Computed values

compound & symmetry & functional & K$_0$ [GPa] & measured \\
\hline
BiCu$_3$La$_3$Sb$_3$ & R3c & r2SCAN meta-GGA & 72 & - \\
Rh$_3$AlCo$_2$S$_8$ & P4$_3$32 & r2SCAN+rVV10 & 109 & - \\
Fe$_2$KAs$_2$ & I4/mmm & r2SCAN meta-GGA & 36 & bulk modulus = 40 GPa (tetragonal ThCr2Si2-type, powder, 300 K, high-pressure synchrotron XRD) \\
Ni2FeS3 & P-62m & r2SCAN meta-GGA & 105 & - \\